Relaxed structures from a DFT study of interstitial Na in NbO2 (I41/a)

They can include metastable forms and reference structures, such as a clean host or a free molecule. Learned potentials proposed many of the starting structures, and made any amorphous part.

A periodic cell (NaNb32O64, charge +1), relaxed in r2SCAN with forces of up to 0.11 eV/Å left:
97
Lattice="-6.8629 -6.8629 -2.9952 -6.8629 6.8629 -2.9952 0 0 -11.981" pbc="T T T"
O -12.005 0.116 -16.467
O -10.624 -1.721 -15.085
O -7.005 -5.127 -15.021
O -7.02 1.773 -14.972
O -10.113 1.705 -14.92
Nb -8.689 -1.682 -14.779
Nb -8.549 1.92 -13.664
Nb -5.151 4.942 -13.677
Nb -8.536 -5.164 -13.623
Nb -5.131 -1.606 -13.596
O -8.541 -0.086 -13.453
O -5.134 0.327 -13.48
O -5.111 3.031 -13.456
O -8.548 3.862 -13.463
O -5.174 -3.637 -13.4
Nb -11.836 -1.64 -13.412
O -8.547 -3.226 -13.333
O -11.998 0.349 -13.33
Nb -5.261 -5.222 -12.163
Nb -1.858 -1.684 -12.182
Nb -8.457 -1.601 -12.118
Na -13.711 0.003 -11.969
O -3.21 1.704 -11.991
O -9.938 1.84 -11.983
O -7.176 1.759 -12.032
O -7.226 -5.273 -11.899
O -3.772 -1.765 -11.942
O -6.506 -1.698 -11.942
O -6.431 5.154 -11.93
O -10.441 -1.651 -11.789
Nb -5.269 1.696 -11.818
O -8.525 3.727 -10.738
O -5.186 -3.813 -10.637
O -5.073 0.129 -10.553
O -12.085 0.383 -10.596
O -8.631 -3.029 -10.461
O -1.661 -0.312 -10.531
O -8.537 -0.218 -10.493
Nb -8.595 -4.91 -10.372
O -4.924 3.205 -10.399
Nb -5.139 -1.865 -10.279
Nb -8.531 1.744 -10.308
O -6.74 -1.716 -9.06
Nb -5 1.597 -9.146
O -10.686 -1.592 -9.018
Nb -1.553 -1.539 -8.963
Nb -12.153 1.545 -9.01
O -3.019 1.595 -8.958
O -10.155 1.66 -9.026
Nb -8.753 4.827 -9.045
O -6.579 4.855 -9.034
O -7.126 -4.85 -8.939
Nb -4.953 -4.816 -8.931
O -3.549 -1.649 -8.947
O -6.967 1.723 -8.916
Nb -8.705 -1.591 -8.831
Nb -5.175 -1.738 -7.668
Nb -8.567 1.872 -7.695
O -8.782 -3.199 -7.576
Nb -5.11 4.91 -7.603
O -5.171 0.224 -7.483
O -5.074 3.032 -7.514
O -1.61 -0.374 -7.373
O -8.635 -0.122 -7.423
O -12.043 0.317 -7.446
O -8.523 3.82 -7.34
O -5.182 -3.721 -7.236
Nb -8.437 -1.689 -6.158
O -3.266 1.656 -6.185
O -6.48 5.28 -6.079
O -7.275 -5.149 -6.044
O -3.768 -1.83 -5.992
O -10.496 -1.699 -5.985
O -7.201 1.703 -6.033
O -9.935 1.77 -6.032
O -6.53 -1.752 -5.942
Nb -5.251 1.605 -5.857
Nb -11.849 1.689 -5.792
Nb -8.446 5.228 -5.813
O -1.71 -0.341 -4.642
Nb -1.871 1.648 -4.563
O -5.16 3.231 -4.644
O -8.531 3.643 -4.577
O -5.158 -3.855 -4.51
O -8.596 -3.024 -4.518
O -8.572 -0.32 -4.495
O -5.166 0.094 -4.52
Nb -8.577 1.612 -4.378
Nb -5.17 5.169 -4.354
Nb -8.555 -4.935 -4.3
Nb -5.158 -1.914 -4.31
Nb -5.019 1.689 -3.195
O -3.594 -1.698 -3.053
O -6.688 -1.766 -3.002
O -6.702 5.131 -2.956
O -3.084 1.728 -2.89
O -1.703 -0.111 -1.507

A periodic cell (NaNb64O128, charge +1), relaxed in r2SCAN with forces of up to 0.10 eV/Å left:
193
Lattice="6.8629 6.8629 8.9857 -6.8629 6.8629 8.9857 0 -13.7257 5.9905" pbc="T T T"
Nb 1.555 1.645 2.793
O -0.362 -5.14 2.957
O 0.401 -1.724 3.046
O -0.396 1.599 3.06
O 1.699 3.045 4.341
Nb 1.859 -1.636 4.621
O -1.644 -0.352 4.598
O 1.678 0.339 4.616
Nb -1.759 1.942 4.609
Nb 1.853 -5.242 5.807
O -0.184 -11.993 5.912
O 0.17 -8.625 5.935
Nb -1.895 -2.027 5.918
O -3.297 1.69 5.853
O 0.247 -2.008 5.953
Na 0.003 0.002 5.994
O 3.771 1.79 6.03
O -0.245 2.011 6.028
O -0.128 -5.146 6.05
Nb 1.896 2.037 6.059
Nb 1.711 -8.49 7.343
Nb -1.718 -4.995 7.293
Nb 1.714 5.171 7.316
Nb 1.761 -1.941 7.371
O -1.676 -0.336 7.365
O 1.649 0.359 7.385
Nb -1.857 1.64 7.361
O 1.643 -10.51 7.547
O -1.717 -7.019 7.496
O 1.723 -6.564 7.526
O 1.785 -3.822 7.472
O -1.816 3.66 7.491
O -1.707 -10.12 7.593
O -1.696 -3.043 7.636
Nb -5.152 5.266 7.638
O 1.713 3.194 7.748
Nb -1.566 -8.527 8.827
Nb -5.05 1.694 8.801
Nb -1.556 5.182 8.838
Nb 5.022 5.159 8.766
O -0.346 -5.145 8.931
O 3.604 -5.137 8.934
O -3.565 -1.66 8.929
O 0.398 -1.596 8.92
Nb 1.532 1.589 8.943
O -0.399 1.727 8.935
O 0.349 -8.579 9.04
O -3.084 -5.104 8.962
O 3.082 -1.628 8.97
O -3.103 1.716 9.037
O 3.607 1.707 8.952
O 0.364 5.141 9.024
O -3.611 5.157 9.01
O 3.108 5.152 9.006
Nb 1.569 -5.199 9.144
Nb -1.553 -1.643 9.186
Nb -5.108 -1.596 10.324
Nb 5.113 1.905 10.337
Nb -5.131 4.953 10.298
O -1.721 -7.16 10.445
O 1.708 -3.605 10.377
O -1.64 -3.214 10.423
O 1.721 6.993 10.443
O -1.783 -9.902 10.499
O 1.719 -6.705 10.478
O -1.688 -0.119 10.483
O 5.144 -0.129 10.524
O -5.133 0.333 10.494
O 1.705 0.338 10.506
O -5.119 3.042 10.513
O 1.732 3.014 10.473
O -1.742 3.823 10.453
O 5.133 3.85 10.495
O -1.727 6.532 10.473
O 5.16 6.526 10.464
O -5.172 6.984 10.482
Nb -1.709 -5.234 10.629
O 5.119 -3.213 10.553
Nb 1.752 4.96 10.63
Nb 1.721 -8.728 10.679
Nb 1.721 -1.656 10.67
Nb -1.729 1.912 10.669
Nb -5.309 -5.171 11.814
Nb 1.845 -5.161 11.83
Nb -1.839 -1.685 11.837
Nb 5.324 -1.647 11.846
Nb 1.831 8.539 11.8
O 0.129 -8.577 11.922
O 3.296 -8.538 11.946
O -0.166 1.738 11.934
O -3.757 5.149 11.93
O 0.168 5.111 11.869
O -3.79 -8.541 11.958
O -3.262 -5.126 11.99
O -0.168 -5.097 12.036
O 3.774 -5.134 11.986
O -3.759 -1.748 11.995
O 3.26 -1.671 12.02
O -3.249 1.708 11.956
O 3.757 1.712 11.96
O 3.257 5.158 12.015
Nb 5.332 5.271 12.028
O -3.296 8.526 12.037
O 3.783 8.493 11.996
O -0.183 8.578 12.006
O 0.186 -1.73 12.06
Nb -5.304 1.683 12.128
Nb -1.85 -8.481 12.164
Nb 1.844 1.706 12.202
Nb -1.811 5.171 12.166
O 5.152 3.667 13.221
Nb -1.732 -4.968 13.299
Nb 1.738 -1.899 13.335
Nb -1.709 1.599 13.328
Nb 1.672 5.255 13.302
Nb -1.724 8.743 13.303
O 5.177 -7.011 13.432
O 1.702 -6.571 13.442
O -5.135 -3.818 13.446
O 5.117 -3.031 13.44
O -5.12 0.121 13.382
O -5.147 -6.52 13.458
O 1.748 -3.83 13.518
O -1.726 -3.042 13.51
O -1.714 -0.34 13.499
O 5.163 -0.291 13.513
O 1.689 0.15 13.526
O -5.045 3.207 13.476
O -1.717 3.61 13.547
O -1.737 6.723 13.537
O 1.666 7.175 13.484
O 1.716 9.899 13.467
O -1.74 -6.981 13.575
Nb 5.127 -4.962 13.622
O 1.66 3.24 13.582
Nb -5.129 -1.892 13.658
Nb 5.151 1.69 13.65
Nb -1.555 5.176 14.821
O 3.605 -5.19 14.937
Nb 1.567 1.673 14.859
O 3.092 5.077 14.937
O -0.368 8.572 14.924
O -3.102 -5.112 14.962
O -0.378 -5.149 14.963
O -3.598 -1.735 14.968
O 0.383 -1.732 14.965
O 3.091 -1.726 14.97
O -3.071 1.68 14.999
O -0.382 1.699 15.009
O 3.571 1.679 15.011
O 0.37 5.156 15.029
Nb -5.022 -5.176 15.119
Nb 1.541 -5.215 15.111
Nb -1.551 -1.69 15.142
Nb 5.02 -1.701 15.128
O -3.563 5.175 15.113
Nb 1.557 8.553 15.131
Nb 5.144 -5.208 16.287
O 1.745 -3.648 16.403
O -1.704 -3.258 16.398
O 1.74 3.062 16.448
O 1.739 7.005 16.416
O 1.719 10.118 16.405
O -1.657 10.488 16.372
O -1.698 -0.167 16.474
O 1.702 0.315 16.502
O -1.714 3.828 16.485
O -1.665 6.553 16.469
Nb -1.753 -5.264 16.633
Nb 1.72 -1.619 16.646
Nb -1.724 1.898 16.621
Nb 1.725 4.985 16.65
Nb -1.671 8.474 16.65
Nb -1.853 -1.719 17.8
O -0.172 1.774 17.914
O 0.185 5.151 17.946
O -3.777 -1.756 17.995
O 0.175 -1.772 18.028
O 3.261 -1.724 18.023
O 0.168 11.99 18.019
Nb 1.856 1.722 18.143
O -0.166 8.616 18.083
Nb -1.829 5.188 18.152
Nb 1.726 -1.896 19.322
Nb -1.717 1.621 19.296
O -1.699 -0.313 19.441
O -1.737 -3.059 19.495
O 1.7 0.169 19.468
O 1.706 3.261 19.544
O 0.384 -1.697 20.934
O -0.381 1.735 20.978
O 0.38 5.151 20.98
Nb -1.565 -1.671 21.085

A periodic cell (NaNb32O64, charge +1), relaxed in r2SCAN with forces of up to 0.16 eV/Å left:
97
Lattice="-6.8629 -6.8629 -2.9952 -6.8629 6.8629 -2.9952 0 0 -11.981" pbc="T T T"
O -11.998 0.16 -16.469
Nb -8.521 5.107 -15.164
O -10.568 -1.712 -15.006
O -10.193 1.726 -14.98
O -7.094 1.702 -14.86
Nb -8.629 -1.67 -14.834
O -6.615 5.101 -14.81
Nb -5.104 -1.62 -13.668
Nb -8.687 1.857 -13.653
Nb -5.025 4.949 -13.63
O -8.453 -3.244 -13.519
O -11.98 0.317 -13.521
O -5.206 -3.615 -13.372
O -8.584 -0.158 -13.396
O -5.147 0.296 -13.41
O -5.131 3.049 -13.439
O -8.686 3.808 -13.403
Nb -11.912 -1.642 -13.291
Nb -8.35 -1.733 -12.157
O -7.252 1.746 -12.155
Nb -5.376 -5.188 -12.13
O -3.694 -1.798 -12.047
O -6.446 5.218 -12.003
O -7.298 -5.171 -11.915
O -10.356 -1.717 -11.945
O -6.412 -1.704 -11.947
O -9.96 1.741 -11.865
O -3.277 1.73 -11.934
Nb -8.316 5.179 -11.859
Nb -11.953 1.57 -11.846
Nb -5.314 1.658 -11.768
Nb -1.76 1.581 -10.579
O -5.172 3.282 -10.59
O -8.566 -3.093 -10.543
Nb -4.901 -1.907 -10.495
O -1.742 -0.366 -10.509
O -8.475 -0.347 -10.463
Na -10.295 3.414 -10.479
O -8.286 3.668 -10.469
O -5.145 -3.857 -10.439
O -11.916 0.115 -10.352
O -5.034 0.099 -10.425
Nb -8.193 1.529 -10.437
Nb -8.688 -5.011 -10.325
O -6.54 -1.78 -9.25
Nb -5.192 1.718 -9.16
O -9.909 1.778 -9.087
O -3.169 1.79 -9.058
O -7.105 -5.268 -9.046
O -10.569 -1.823 -8.926
O -3.822 -1.821 -8.885
O -6.616 5.237 -8.947
Nb -8.533 -1.761 -8.816
O -7.182 1.741 -8.721
Nb -5.037 4.959 -7.664
O -1.815 -0.155 -7.646
O -8.694 -0.14 -7.553
O -5.441 -3.701 -7.491
Nb -5.547 -1.569 -7.531
O -5.247 0.308 -7.507
Nb -8.809 1.87 -7.48
O -8.578 3.819 -7.535
O -8.551 -3.326 -7.394
Nb -11.994 -1.626 -7.433
O -11.992 0.322 -7.432
O -5.165 3.047 -7.43
Nb -8.424 -1.701 -6.206
Nb -5.398 -5.227 -6.111
O -10.468 -1.774 -6.061
O -3.761 -1.771 -6.104
Nb -1.776 -1.598 -6.112
O -6.424 5.131 -6.088
O -7.269 -5.256 -5.972
O -7.308 1.664 -6.025
O -3.367 1.692 -6.031
O -10.02 1.766 -5.925
O -6.482 -1.778 -5.811
Nb -5.367 1.691 -5.81
Nb -8.353 5.145 -5.822
Nb -1.806 1.598 -4.689
O -5.032 -3.85 -4.569
O -8.587 -0.343 -4.56
O -5.138 0.114 -4.573
O -8.51 3.57 -4.577
O -8.603 -3.085 -4.536
O -1.731 -0.357 -4.439
O -5.278 3.2 -4.421
Nb -8.684 -4.99 -4.343
Nb -5.039 -1.902 -4.318
Nb -8.613 1.572 -4.301
O -7.096 -5.124 -3.137
O -6.631 -1.751 -3.104
Nb -5.088 1.62 -3.134
O -3.526 -1.764 -2.995
O -3.155 1.669 -2.973
Nb -5.183 -5.138 -2.801
O -1.721 -0.189 -1.504

A periodic cell (NaNb64O128, charge +1), relaxed in r2SCAN with forces of up to 0.11 eV/Å left:
193
Lattice="6.8629 6.8629 8.9857 -6.8629 6.8629 8.9857 0 -13.7257 5.9905" pbc="T T T"
Nb 1.541 1.698 2.852
O 0.407 -1.632 2.998
O -0.385 1.71 3.006
O -1.746 -0.123 4.362
O -1.42 -3.179 4.518
O 1.751 0.37 4.486
O 1.735 3.059 4.467
Nb 1.8 -1.58 4.677
Nb -1.747 1.895 4.65
Nb 1.692 -5.147 5.818
O -0.189 -12.036 5.946
O 0.183 -8.631 5.893
Nb -1.784 -1.57 5.857
O -3.296 1.715 5.942
O -0.182 1.736 5.921
O 0.218 -1.618 6.033
O 3.761 1.765 5.993
Nb 1.823 1.718 6.153
O -0.286 -5.133 6.263
Nb 1.71 -8.452 7.314
Nb 1.772 -1.871 7.333
Nb -1.744 1.622 7.306
Nb 1.737 5.275 7.259
O -1.75 -7.019 7.454
O 1.696 -6.527 7.509
Nb -1.898 -4.954 7.475
O 1.716 -3.791 7.524
O -1.718 -3.029 7.452
O -1.711 -0.318 7.544
O 1.742 0.18 7.525
O 1.693 3.27 7.547
O 1.671 -10.467 7.562
O -1.695 -10.12 7.583
O -1.673 3.613 7.574
Nb -5.133 5.275 7.67
Nb -1.544 -8.536 8.823
Nb 1.51 1.704 8.814
Nb -1.495 5.169 8.845
Nb 5.156 5.161 8.803
Nb -5.048 1.69 8.853
O 3.137 5.136 8.939
O 0.379 -8.544 9.019
O -0.434 -5.153 8.972
O -3.122 -5.129 9.033
O 3.568 -5.144 8.976
O -3.537 -1.725 9
O 0.409 -1.692 8.953
O 3.13 -1.726 8.987
O -3.12 1.726 8.987
O -0.399 1.695 9.021
O 3.55 1.727 8.974
O -3.557 5.148 8.997
O 0.446 5.158 9.004
Nb 1.509 -5.165 9.129
Nb -1.499 -1.7 9.168
Nb -5.106 -1.589 10.343
Nb 5.071 1.887 10.273
O 1.716 -6.685 10.442
O 1.684 -3.61 10.402
O -1.682 -3.267 10.433
O 1.724 0.321 10.438
Nb -5.012 4.991 10.383
O -1.723 -9.899 10.451
O -1.718 -7.195 10.481
O 5.205 -3.25 10.504
O -1.731 -0.177 10.456
O 5.116 -0.141 10.516
O -5.187 0.334 10.51
O 1.735 3.036 10.52
O -5.138 3.076 10.522
O -1.706 3.797 10.45
O 5.035 3.836 10.547
Nb 1.917 4.958 10.496
O -1.681 6.532 10.463
O 5.069 6.518 10.501
O -5.127 7.038 10.524
O 1.763 7.024 10.52
Nb 1.757 -8.74 10.603
Nb -1.763 1.876 10.639
Nb -1.725 -5.273 10.715
Nb 1.755 -1.618 10.668
O 0.304 5.138 11.71
Nb -5.329 -5.166 11.841
Nb 1.835 -5.149 11.811
Nb -1.811 -1.715 11.825
Nb 5.33 -1.701 11.791
O 6.471 1.739 11.811
Nb 1.827 8.61 11.806
O 0.188 -8.585 11.88
O 3.288 -8.56 11.921
O -0.206 1.635 11.922
O -3.76 -8.588 12.012
O -3.275 -5.164 12.044
O 3.772 -5.135 11.954
O -3.748 -1.756 11.985
O 3.307 -1.707 12.033
O -3.303 1.7 11.951
O -3.666 5.154 12.008
O -3.259 8.63 11.968
O 3.748 8.628 12.001
O -0.176 -5.139 12.084
O 0.195 -1.732 12.055
Nb 1.791 1.58 12.127
O 3.77 1.763 12.078
O 3.071 5.08 12.082
Nb 5.393 5.206 12.099
O -0.171 8.638 12.084
Nb -1.823 -8.576 12.153
Nb -5.308 1.705 12.189
Nb -1.673 5.155 12.155
Nb 1.76 -1.894 13.325
Nb -1.78 1.587 13.299
Nb -1.751 8.739 13.324
O 5.126 -7.031 13.438
Nb -1.744 -4.984 13.361
O 5.146 -3.063 13.421
O -5.178 3.305 13.418
Nb 1.369 5.325 13.429
O -1.704 -7.039 13.522
O -5.17 -6.532 13.488
O 1.729 -6.529 13.484
O -5.147 -3.825 13.462
O 1.736 -3.825 13.514
O -1.722 -3.056 13.509
O -1.729 -0.362 13.49
O 5.221 -0.327 13.497
O -5.109 0.122 13.454
Nb 5.499 1.546 13.533
O 1.429 3.188 13.459
Na 3.435 3.438 13.479
O -1.666 3.565 13.539
O -1.744 6.747 13.508
O 1.655 7.198 13.462
O 1.729 9.932 13.539
Nb 5.124 -4.976 13.64
Nb -5.1 -1.871 13.637
O 1.753 0.127 13.608
Nb -1.542 5.164 14.772
O -0.367 -5.176 14.944
O 3.586 -5.162 14.929
O -3.179 1.715 14.95
Nb 1.485 1.662 14.862
O 3.8 1.792 14.877
O 3.102 5.11 14.877
O -0.375 8.569 14.947
O -3.094 -5.155 14.996
O -3.589 -1.759 14.987
O 3.126 -1.758 14.957
O 0.398 -1.707 14.967
O -0.393 1.64 14.982
O -3.544 5.17 15.015
Nb 1.556 -5.186 15.142
Nb -1.528 -1.694 15.125
Nb -5.026 -5.137 15.155
Nb 5.048 -1.741 15.153
O 0.403 5.131 15.153
Nb 1.545 8.57 15.168
Nb 5.117 -5.249 16.307
O 1.71 -3.601 16.379
O -1.658 -3.253 16.407
O -1.723 -0.169 16.434
O 1.84 3.034 16.415
O -1.711 3.793 16.438
O 1.759 7.009 16.442
O -1.676 10.485 16.398
O 1.808 0.349 16.46
O -1.661 6.533 16.454
O 1.669 10.116 16.459
Nb 1.758 -1.609 16.642
Nb -1.833 1.877 16.58
Nb -1.743 8.456 16.618
Nb -1.695 -5.27 16.65
Nb 1.803 4.983 16.691
Nb -1.823 -1.717 17.797
O -0.208 1.733 17.798
O 0.221 5.095 17.92
O -3.755 -1.702 17.956
O 0.203 -1.684 18.017
O 3.289 -1.698 18.022
O -0.21 8.635 18.032
Nb -1.806 5.177 18.107
Nb 1.724 1.707 18.158
O 0.224 12 18.152
Nb 1.751 -1.883 19.311
Nb -1.718 1.593 19.287
O -1.702 -3.032 19.487
O -1.679 -0.326 19.465
O 1.75 0.173 19.512
O 1.691 3.245 19.55
O 0.406 -1.68 20.943
O -0.393 1.684 20.993
O 0.386 5.163 20.998
Nb -1.521 -1.692 21.109

A periodic cell (NaNb32O64, charge +1), relaxed in r2SCAN with forces of up to 0.13 eV/Å left:
97
Lattice="-6.8629 -6.8629 -2.9952 -6.8629 6.8629 -2.9952 0 0 -11.981" pbc="T T T"
Nb -11.909 -1.801 -16.673
O -11.967 0.319 -16.565
Nb -8.672 -2.013 -14.968
O -10.603 -1.748 -14.976
Nb -12.193 1.385 -14.972
O -10.104 1.616 -14.999
O -6.993 -4.99 -14.874
O -6.639 5.184 -14.869
O -7.048 1.683 -14.815
Nb -8.597 -4.924 -13.638
Nb -5.07 -1.931 -13.631
O -8.586 -0.353 -13.563
O -5.102 0.189 -13.566
Nb -8.654 1.789 -13.638
O -5.144 3.126 -13.473
O -8.583 3.743 -13.454
O -11.966 0.218 -13.425
O -5.135 -3.86 -13.195
O -8.494 -2.991 -13.198
Na -6.857 3.418 -12.182
Nb -1.786 -1.703 -12.098
O -10.399 -1.67 -11.999
O -6.452 -1.599 -11.955
Nb -5.215 1.232 -11.96
O -7.254 1.415 -11.983
O -9.983 1.688 -12.018
O -3.308 1.666 -11.955
O -6.53 5.433 -12.014
O -7.254 -5.243 -11.92
O -3.765 -1.697 -11.908
Nb -8.425 -1.359 -11.917
Nb -11.937 1.665 -11.825
O -5.242 2.988 -10.756
O -8.53 3.859 -10.759
O -5.168 -3.858 -10.524
O -8.572 -3.022 -10.515
O -1.778 -0.189 -10.527
O -12.067 0.108 -10.55
Nb -5.13 -1.957 -10.355
O -8.64 -0.208 -10.37
Nb -8.639 -4.923 -10.296
O -5.117 0.276 -10.335
Nb -8.672 1.89 -10.306
Nb -5.109 4.98 -10.311
O -6.687 -1.697 -9.16
O -7.093 -5.189 -9.08
O -6.723 5.012 -9.083
O -10.641 -1.729 -9.023
O -3.672 -1.693 -8.975
Nb -1.674 -1.283 -8.954
O -10.225 1.699 -8.952
O -3.111 1.787 -8.983
O -7.053 1.85 -9.042
Nb -5.052 1.989 -8.971
Nb -8.718 4.892 -8.945
Nb -8.678 -1.685 -8.804
Nb -8.624 1.895 -7.709
Nb -5.125 4.968 -7.718
Nb -5.237 -1.552 -7.577
O -5.181 0.386 -7.553
O -5.267 -3.612 -7.543
O -8.531 -3.262 -7.481
O -8.612 -0.102 -7.523
Nb -12.002 -1.539 -7.422
O -1.805 -0.249 -7.382
O -12.038 0.405 -7.404
O -5.146 3.035 -7.279
O -8.556 3.825 -7.269
Nb -5.335 -5.194 -6.241
Nb -8.382 -1.662 -6.227
O -3.788 -1.806 -6.076
O -7.235 1.665 -6.057
O -6.466 5.185 -6.052
O -10.438 -1.637 -6.022
O -3.273 1.686 -5.985
O -7.265 -5.198 -5.92
O -6.461 -1.65 -5.892
O -9.934 1.801 -5.919
Nb -5.319 1.67 -5.73
Nb -8.395 5.197 -5.706
O -5.172 -3.808 -4.701
O -8.582 -3.032 -4.698
O -1.701 -0.396 -4.554
Nb -1.734 1.554 -4.567
O -5.184 3.265 -4.453
O -8.535 -0.4 -4.421
O -5.087 0.119 -4.428
Nb -8.521 1.534 -4.379
O -8.485 3.601 -4.432
Nb -8.586 -4.969 -4.258
Nb -5.089 -1.883 -4.247
Nb -5.04 1.705 -3.136
Nb -4.999 -4.871 -3.019
O -3.503 -1.698 -2.987
O -6.672 -1.848 -2.948
O -3.079 1.718 -2.93
O -1.665 -0.121 -1.381

A periodic cell (NaNb64O128, charge +1), relaxed in r2SCAN:
193
Lattice="6.8629 6.8629 8.9857 -6.8629 6.8629 8.9857 0 -13.7257 5.9905" pbc="T T T"
O 0.353 -1.703 2.938
Nb 1.52 1.647 2.885
O -0.393 -5.173 2.957
O -0.417 1.697 3.029
O 1.754 3.033 4.449
O 1.639 -3.665 4.478
O -1.723 -3.224 4.519
O -1.763 -0.105 4.53
O 1.695 0.298 4.487
Nb 1.682 -1.654 4.639
Nb -1.766 1.921 4.659
O -0.186 -12.038 5.936
O 0.166 -8.659 5.941
Nb 1.822 -5.204 5.878
Nb -1.845 -1.666 5.886
O 3.744 1.675 5.948
O -0.19 1.778 5.874
O -3.254 1.754 6.029
O -0.201 -5.139 6.082
O 0.172 -1.731 6.086
Nb 1.796 1.688 6.158
Nb 1.729 -8.499 7.316
Nb -1.759 -4.958 7.323
Nb 1.738 -1.896 7.327
Nb 1.665 5.279 7.323
Nb -1.665 1.636 7.392
O -1.662 3.669 7.446
O -1.722 -10.125 7.52
O -1.729 -7.004 7.537
O 1.698 -6.572 7.527
O 1.708 -3.817 7.523
O -1.743 -3.04 7.547
O -1.672 -0.287 7.517
O 1.698 0.144 7.501
O 1.663 3.265 7.511
O 1.677 -10.507 7.616
Nb -5.093 5.015 7.666
Nb -1.557 5.222 8.738
Nb -1.539 -8.552 8.822
Nb 1.545 1.701 8.792
O -0.376 -5.136 8.942
O 3.59 -5.135 8.896
O -3.105 1.827 8.921
O 3.098 5.082 8.905
O 0.385 -8.582 9.014
O -3.132 -5.057 9.022
O -3.547 -1.665 8.988
O 0.388 -1.715 8.964
O 3.084 -1.732 8.957
O 3.532 1.709 9.05
Nb 5.01 4.88 9.019
O -3.546 5.153 9.036
O 0.373 5.203 9.017
O -0.387 1.741 9.061
Nb -5.037 1.838 9.077
Nb 1.543 -5.179 9.152
Nb -1.556 -1.653 9.182
Nb -5.158 -1.776 10.327
Nb 5.137 1.883 10.273
O -1.677 3.839 10.306
Nb -5.137 4.963 10.282
O -1.79 -9.887 10.438
O -1.706 -7.152 10.42
O 1.752 -6.721 10.437
O 1.755 -3.623 10.441
O -1.666 -3.215 10.432
O 1.711 3.102 10.411
O 5.157 6.466 10.442
O 1.742 7.052 10.433
O -1.695 -0.123 10.519
O 5.154 -0.142 10.502
O -5.198 0.291 10.452
O 1.683 0.336 10.46
O -1.692 6.48 10.534
O -5.175 6.991 10.513
Nb 1.75 -8.763 10.609
Nb -1.712 -5.214 10.643
Nb 1.735 -1.6 10.63
Nb 1.728 5.023 10.647
O 5.129 -3.226 10.66
Nb -1.757 1.896 10.718
O -5.183 3.024 10.694
O 5.131 3.815 10.696
O 0.175 -8.586 11.834
Nb 1.829 -5.18 11.808
Nb 1.813 8.63 11.773
O -3.77 -8.498 11.948
Nb -1.853 -1.654 11.865
Nb 5.301 -1.632 11.874
O 3.281 5.195 11.934
O 3.253 -8.585 11.976
Nb -5.314 -5.431 12.042
O 3.783 -5.253 12.023
O -3.281 -5.123 11.951
O -3.784 -1.781 11.992
O 0.186 -1.781 11.999
O 3.273 -1.715 12.035
O -3.348 1.655 11.964
Nb 1.843 1.72 12.043
O -0.154 1.818 11.969
O 3.792 1.761 11.959
Nb -1.849 4.831 12.011
O -3.758 5.064 11.985
O 0.196 5.146 12.013
O -3.267 8.519 11.954
O 3.759 8.583 11.987
Nb -1.819 -8.486 12.098
O -0.169 -5.117 12.054
O -0.184 8.517 12.078
Nb -5.318 1.595 12.229
Nb 5.312 5.207 12.249
Nb -1.748 -4.929 13.3
Nb 1.725 -1.892 13.301
Nb -1.753 1.794 13.316
Nb 1.765 5.184 13.322
Nb -1.789 8.636 13.301
O -1.71 -0.241 13.447
O 1.757 0.153 13.393
O -1.767 6.507 13.414
O 1.812 7.206 13.443
O 1.702 10.038 13.439
O -1.741 -6.948 13.47
O 1.702 -6.526 13.501
O -5.172 -3.91 13.46
O 1.766 -3.817 13.483
O 5.131 -3.063 13.494
O -1.703 -3.009 13.524
O 5.15 -0.321 13.512
O -5.157 0.069 13.547
O 1.764 3.239 13.539
O 5.109 -7.143 13.638
O -5.101 -6.611 13.586
Nb 5.126 -4.952 13.638
Nb -5.139 -1.95 13.643
Nb 5.147 1.624 13.61
O -1.658 3.797 13.744
Nb 1.557 1.648 14.717
Na 0.001 10.3 14.753
O -0.377 -5.165 14.916
O 3.603 -5.162 14.937
O -3.59 -1.761 14.938
O 0.391 -1.623 14.922
O -3.618 5.145 14.937
O -3.095 -5.134 14.969
O 3.072 -1.686 14.966
O -0.351 1.716 15
O 3.592 1.682 14.991
O -3.109 1.763 15.013
O 0.378 5.263 14.988
Nb -1.552 5.417 15.02
O -0.348 8.299 14.972
Nb 1.551 -5.129 15.128
Nb -1.557 -1.63 15.105
O 3.081 5.221 15.051
Nb 1.655 8.215 15.117
Nb -5.024 -5.169 15.203
Nb 5.011 -1.684 15.177
O 1.638 9.91 16.24
O -1.652 10.693 16.194
Nb 5.124 -5.315 16.324
O 1.709 3.055 16.267
O 1.668 -3.549 16.433
O -1.628 -3.259 16.386
O -1.73 3.882 16.431
O -1.72 -0.124 16.463
O 1.703 0.441 16.526
Nb -1.696 -5.327 16.598
Nb 1.702 -1.478 16.599
Nb -1.723 1.926 16.599
O -1.789 6.609 16.578
O 1.739 7.08 16.648
Nb -1.793 8.707 16.645
Nb 1.736 4.979 16.723
Nb -1.814 -1.738 17.733
O 0.113 5.103 17.922
O -0.166 8.692 17.852
O 0.158 11.887 17.895
O -3.746 -1.748 17.971
O 3.256 -1.634 17.96
O -0.189 1.768 17.988
Nb 1.83 2.096 17.993
O 0.187 -1.633 18.056
Nb -1.849 5.158 18.181
Nb 1.776 -1.748 19.29
Nb -1.767 1.727 19.269
O -1.695 -3.145 19.427
O -1.793 -0.302 19.393
O 1.746 0.399 19.403
O 1.61 3.078 19.74
O 0.345 -1.422 20.962
Nb -1.663 -1.311 21.046
O -0.406 1.577 20.972
O 0.355 5.148 21.028
